{"formula": "ordered Ga0.5In0.5N", "sg": "P3m1, #156", "xc": "PBEsol", "remark": "doubtful", "lattice contribution to the c-axis thermal conductivity at 300 K [W/m·K]": 68.25}
{"formula": "MoAl2 intermetallic", "sg": "P6/mmm, #191", "xc": "MACE-MPA-0 (machine-learned potential)", "remark": "without LO-TO splitting", "highest Γ-point phonon frequency [cm⁻¹]": 376}
{"formula": "L1₁-ordered PtCu", "case": "+2% biaxial strain in the (0001) plane", "xc": "PBEsol", "lowest ω_opt(Γ) (< 0 if imaginary) [cm⁻¹]": 120.9, "ρ_ab (phonon-limited, 300 K) [μΩ·cm]": 3.102, "phonon-induced electrical resistivity in the c direction at 300 K [μΩ·cm]": 5.827, "electron-phonon coupling parameter": 0.153, "electronic MFP λ_e (T = 300 K) [nm]": 26.36}
{"formula": "hexagonal lithium phosphide", "case": "+2% biaxial strain in the (11-20) plane", "xc": "PET-MAD-S 1.6+D3(BJ) (machine-learned potential)", "volume per atom [Å^3/atom]": 14.7, "expt.": "unstrained Li3P (P63/mmc): volume 14.63 Å³/atom (167 K, diffraction)"}
{"formula": "ordered Si0.5Ge0.25Sn0.25", "sg": "Fmm2, #42", "case": "-1.5% uniaxial strain along [010]", "xc": "PBEsol", "v_t (polycrystal) [km/s]": 2.776, "elastic Debye temperature θ_D [K]": 315.2}
{"formula": "wurtzite indium(III) nitride", "xc": "GFN1-xTB (tight binding)", "volume per atom [Å^3/atom]": 17.4, "expt.": "volume 15.39 Å³/atom (diffraction)"}
{"formula": "layered LiCoO2", "sg": "R-3m", "case": "-1% biaxial strain in the (10-10) plane", "xc": "PET-OMAD-S+D3(BJ) (machine-learned potential)", "isotropic average of the lattice thermal conductivity tensor at 300 K [W/m·K]": 36.58, "κ_ph(300 K) perpendicular to the c axis [W/m·K]": 49.85, "lattice contribution to the c-axis thermal conductivity at 300 K [W/m·K]": 10.04, "Tr(κ_L)/3 at 300 K with zero isotopic mass variance [W/m·K]": 37.55, "expt.": "unstrained LiCoO2 (R-3m): thermal conductivity 4 W/(m K) (polycrystal, 280 K, steady-state)"}
{"formula": "BAlP2", "sg": "P-4m2, #115", "xc": "HSE06@PBE", "calculated direct band gap [eV]": 1.302}